Task: estimate the GGA-PBEsol result for a rhombohedral NiPdCo3(11-20) slab [R3m] (6.4 Å film).
Answer: net magnetic moment μ 1.27 μB/atom

Task: estimate the r²SCAN result for an Al-for-Si substitution (Al_Si) in orthorhombic CuSiO3 [Pmma] (25% Al) (remark: not the ground state).
Answer: calculated widest band gap in the vicinity of the Fermi level 1.996 eV and calculated gap between the highest occupied and lowest unoccupied levels 0.000 eV
When undoped CuSiO3 (dehydrated dioptase, R-3) is measured, the band gap is 3.52 eV (powder, 300 K, UV-VIS reflectance).

Q: What does r²SCAN give for a rhombohedral CuNiCa2(11-20) slab [R3m] (4.0 Å film)?
A: The work function φ is 3.22 eV.

Task: estimate the HSE06 result for a Ge-for-Sn substitution (Ge_Sn) (12-fold site) in tetragonal Sn3Y2Sb [I41/amd] (1 in 12).
Answer: density of states within about 0.4 eV of the Fermi energy 0.298 states/eV per atom

Task: estimate the r2SCAN+D3(BJ)-ATM result for the (110) surface of Sb3Te2Se2 [C2/m] (12.2 Å film).
Answer: density of states within about 0.2 eV of the Fermi energy 0.251 states/eV per atom

Q: What does GGA-PBEsol give for monoclinic Zr2TiHfO2 [Pm]?
A: The volume per atom is 14.6 Å³ per atom.

Q: What does LDA give for a tetragonal Sn3Y5(101) slab [I4/mcm] (10.8 Å film)?
A: The density of states within about 0.2 eV of the Fermi energy is 1.129 states/eV per atom.

Q: What does optB86b-vdW give for the (100) surface of MgSc2Au2 [P4/mbm] (19.1 Å film) (remark: doubtful: it includes the strain energy of another functional's geometry)?
A: The surface energy σ is 1.59 J/m2.

Q: What does GGA-PBEsol give for CaMgTi4O8 [Amm2]?
A: The bulk modulus B is 199 GPa.

Q: What does GGA-PBEsol give for Hf substituting for Cu (site 1 of 2) in Cu2ZnSnS4 [I-4] (1 in 8)?
A: The ΔE_sub is -0.03 eV.

Task: estimate the LDA result for a Ga-for-Zn substitution (Ga_Zn) in rhombohedral Zn2RbBO3Br2 [R32] (1 in 8) (remark: doubtful: it includes the strain energy of another functional's geometry).
Answer: ΔE_sub 1.44 eV

Task: estimate the r²SCAN result for the (11-20) surface of CsIBr2 [R-3m] (16.1 Å film).
Answer: EA 4.01 eV

Task: estimate the GGA-PBEsol result for Sc substituting for As in Cu3AsS4 [P-43m] (1 in 4).
Answer: density of states within about 0.4 eV of the Fermi energy 0.468 states/eV per atom

Q: What does r2SCAN+rVV10 give for an Al-for-Ga substitution (Al_Ga) (next to 8 Ga, 2 La and 2 Sc) in tetragonal Ga6ScLa [P4/mmm] (1 in 24) (remark: doubtful: the cells may differ in a second way, such as a distortion that only some of them made, so their differences needn't come from the stated change)?
A: The ΔE_sub is 0.12 eV.

Task: estimate the r²SCAN result for a monoclinic TiBaO3(001) slab [C2/m] (18.1 Å film).
Answer: IP 6.33 eV

Task: estimate the r2SCAN+SOC result for neutral interstitial Sb (Sb_i) in tetragonal Al2GaInSb4 [P-42m] (32-atom cell).
Answer: density of states within about 0.4 eV of the Fermi energy 0.383 states/eV per atom

Q: What does PBEsol+D3 give for a hexagonal BaKSb(11-20) slab [P63/mmc] (8.9 Å film)?
A: The IP is 2.80 eV.

Q: What does GGA-PBEsol give for an α-Rb2Te(010) slab [Pnma] (5.5 Å film)?
A: The IP is 2.57 eV.
As measured, Rb2Te (phase not stated) has an ionisation energy of 3.7 eV (photoemission threshold).

Q: What does GGA-PBEsol give for a tetragonal Mn2BaC2(101) slab [I4/mmm] (10.2 Å film)?
A: The density of states within about 0.2 eV of the Fermi energy is 0.710 states/eV per atom, the degree of spin polarisation around EF is -19.55 % and the maximum local spin moment is 1.347 μB.

Task: estimate the PET-OMat-S (machine-learned potential) result for MgSc2Se [R-3m] (remark: without LO-TO splitting).
Answer: top zone-centre optical mode 269 cm-1

Q: What does HSE06 give for a Ca-for-Mg substitution (Ca_Mg) in monoclinic ZnCdMgO3 [C2/m] (1 in 6)?
A: The calculated widest band gap in the vicinity of the Fermi level is 2.262 eV and the calculated gap between the highest occupied and lowest unoccupied levels is 2.262 eV.

Task: estimate the GGA-PBEsol result for monoclinic NiCoW2 [C2/m].
Answer: calculated bandgap 0.00 eV

Task: estimate the GGA-PBEsol result for trigonal Ir9Nb2Hf [P-3m1].
Answer: bulk modulus B 333 GPa

Task: estimate the r²SCAN result for a P-for-As substitution (P_As) (site 1 of 3) in tetragonal Cu3AuSr2As4 [P-4m2] (1 in 16).
Answer: lattice parameter a 4.370 Å, lattice parameter c 10.12 Å, average distance from the dopant site to its 4 nearest neighbors 2.393 Å and relative variation of the volume per atom -0.535 %